## tetragonal TaFePtPd (space group I-4m2), -2% biaxial strain in the (001) plane
HSEsol results
theoretical energy gap: 0.00 eV

## Au2AgGa (space group I4/mmm), on the lattice of Pt2AgGa
MS2 results
electronic DOS in a window of about ±0.2 eV centered on the Fermi energy: 0.299 states/eV per atom

## rhombohedral ordered Sr0.5Ca0.5O (space group R-3m)
DFT-PBEsol results
hole effective mass mh* harmonically averaged over directions: 0.820 m0
VRH shear modulus G: 66.67 GPa
VRH Young's modulus: 164.5 GPa
elastic stiffness coefficient c11: 187.0 GPa
elastic stiffness coefficient c12: 59.18 GPa

## cubic K (space group Im-3m), -2% biaxial strain in the (001) plane
DFT-r2SCAN results
electronic DOS in a window of about ±0.2 eV centered on the Fermi energy: 0.706 states/eV per atom
average vF: 8.879 10⁵ m/s
orientationally averaged unscreened plasma frequency: 4.253 eV
Drude plasma frequency for light polarized in the basal plane: 4.253 eV
ħω_p,c: 4.255 eV
directionally averaged resistivity–mean free path product: 22.81 10⁻¹⁶ Ω m²
experiment: unstrained K (Im-3m): plasma energy = 3.9 eV

## D022 VNi3
CHGNet 0.3.0 (machine-learned potential) results
volume per atom: 11.1 Å³ per atom
experiment: volume = 11.31 Å³/atom (diffraction)

## orthorhombic La2PtCu (space group Amm2)
DFT-PBEsol results
remark: without LO-TO splitting
maximum zone-center phonon frequency (no LO-TO splitting): 136 cm-1

## TiCuAl5 (space group P4/mmm)
WC results
electronic DOS in a window of about ±0.2 eV centered on the Fermi energy: 0.598 states/eV per atom

## monoclinic ordered Hg0.25Zn0.5Cd0.25Te (space group Pm)
PET-OMAD-S (machine-learned potential) results
volume per atom: 31.0 Å³ per atom

## tetragonal Pb4HgTeSe4 (space group I4/m)
GFN1-xTB (tight binding) results
elastic stiffness coefficient c44: 15.59 GPa
polycrystalline Poisson's ratio ν (Hill average): 0.285
longitudinal wave speed cL in a polycrystal: 3.829 km s⁻¹
polycrystalline transverse sound velocity: 2.099 km s⁻¹
Debye temperature (elastic): 234.8 K

## monoclinic Cd3Se2Te (space group C2)
DFT-PBEsol results
ρ_calc: 6.438 g/cm³
mean nearest-neighbour (NN) spacing: 2.693 Å
unit cell dimension a: 7.605 Å
b lattice parameter: 4.256 Å
c-axis lattice parameter: 9.926 Å
conventional-cell β: 90.02 degrees

## Au2CdSiTe4 (space group I-4)
mBJ results
hole effective mass mh* harmonically averaged over directions: 0.164 m0

## monoclinic PtSnS2Se (space group C2/m)
rVV10 results
lowest q = 0 optical phonon frequency ν_opt (minus sign if imaginary): 26.02 cm-1

## orthorhombic W3Zn2CdMg6 (space group Fmmm)
HSE12 results
theoretical energy gap: 0.00 eV

## trigonal AuAs (space group P-3m1)
PET-OMat-S (machine-learned potential) results
formation energy from the elements: 0.04 eV atom⁻¹

## Sc4InN2S (space group P-6m2)
DFT-PBEsol results
lowest q = 0 optical phonon frequency ν_opt (minus sign if imaginary): 77.89 cm-1
phonon-limited electrical resistivity ρc at 300 K: 318.1 μΩ cm
electron-phonon coupling strength λ: 0.318
average distance an electron travels between collisions at 300 K: 6.858 nm

## BaPbTi3O8 (space group Cm)
MVS results
average electron effective mass: 2.30 m0

## orthorhombic In4AlPN4 (space group Imm2)
PET-MAD-S 1.6 (machine-learned potential) results
volume per atom: 16.2 Å³ per atom

## rhombohedral In5AlP2As4 (space group R3)
DFT-PBEsol results
polycrystalline transverse sound velocity: 2.414 km s⁻¹
Debye temperature (elastic): 270.0 K

## orthorhombic MnIr2 (space group Cmmm), +1.2% uniaxial strain along [010]
LDA (VWN) results
magnetic moment: 0.77 μB/atom

## tetragonal ZnPd5As (space group P4/mmm)
DFT-PBEsol results
volume per atom: 15.0 Å³ per atom

## monoclinic NiC2N2SeS (space group Cm), +3% uniaxial strain along [010]
rVV10 results
volume per atom: 17.0 Å³ per atom

## cubic K2AuI (space group Fm-3m)
SCAN+rVV10 results
average electron effective mass: 0.43 m0

## Mn2AlB2 MAB phase (space group Cmmm)
optB88-vdW+SOC results
electronic DOS in a window of about ±0.4 eV centered on the Fermi energy: 0.583 states/eV per atom
largest single-site spin moment (m_max): 0.293 μB
highest atom-resolved orbital moment mL in absolute value: 0.001 μB
experiment: ordered moment = 0.71 μB (for Mn, 1.6 K, neutron powder diffraction)

## orthorhombic CaLaPdZn2 (space group Imm2), +2.4% biaxial strain in the (100) plane
DFT-HSE06 results
lowest q = 0 optical phonon frequency ν_opt (minus sign if imaginary): 68.83 cm-1